DFT results

| Formula | Symmetry | Case | Functional | Remark | Result | lab value |
|---|---|---|---|---|---|---|
| ordered YInSe2.5S0.5 | #8 | - | rVV10+SOC | - | calculated lowest direct band-gap energy E_dir 0.231 eV | - |
| Rb3Cu2I5 | Immm | - | MACE-MPA-0 (machine-learned potential) | - | mean atomic volume 38.7 A^3/atom | - |
| MgGa2GeO6 | R3 | - | DFT-PBEsol | - | mean atomic volume 9.7 A^3/atom | - |
| Ti6AgSn | #187 | - | HISS | - | calculated band-gap energy 0.00 eV | - |
| In5B2Sb3As4 | #160 | - | DFT (LDA) | doubtful: it includes the strain energy of another functional's geometry | E_form 0.19 eV atom⁻¹ | - |
| Ga6P2AsSb3 | #156 | - | DFT-HSE06 | - | mean atomic volume 24.9 A^3/atom | - |
| cubic BP | - | - | DFT-PBEsol | - | average lattice thermal conductivity at 300 K 502.2 W/m-K; mean phonon thermal conductivity κ_ph at 300 K, excluding phonon-isotope scattering 561.6 W/m-K | thermal conductivity 490 W/(m K) (295 K, time-domain thermoreflectance) |
| Fr2TlInCl6 | #225 | - | PET-MAD-S 1.6+D3(BJ) (machine-learned potential) | - | mean atomic volume 33.2 A^3/atom | - |
| Zr2N | Pnnm | - | DFT-PBEsol | - | bulk resistivity at room temperature 23.1 μΩ·cm | - |
| AlBP2 | #160 | at 3 GPa | DFT-PBEsol | - | mean atomic volume 15.4 A^3/atom | - |
| TaB2 | #141 | - | DFT-PBEsol | without LO-TO splitting | highest phonon wavenumber at q = 0 (without LO–TO splitting) 808 cm⁻¹ | - |
| W3Pt6CoCu2 | #65 | - | DFT-r2SCAN | - | mean atomic volume 14.4 A^3/atom | - |
| ordered SrTa0.5Nb0.5F7 | #6 | +1.5% biaxial strain in the (001) plane, other dimensions held | DFT-PBEsol | - | static dielectric constant 11.0 | - |
| Cs6OTe2 | #164 | - | r2SCAN+D3(BJ)-ATM | - | static dielectric constant 10.1 | - |
| Rh8PdPt | #83 | - | MS-PBEl | - | E_form 0.02 eV atom⁻¹ | - |
| Li3SbS3Te | #160 | - | DFT-r2SCAN | - | E_form -0.84 eV atom⁻¹ | - |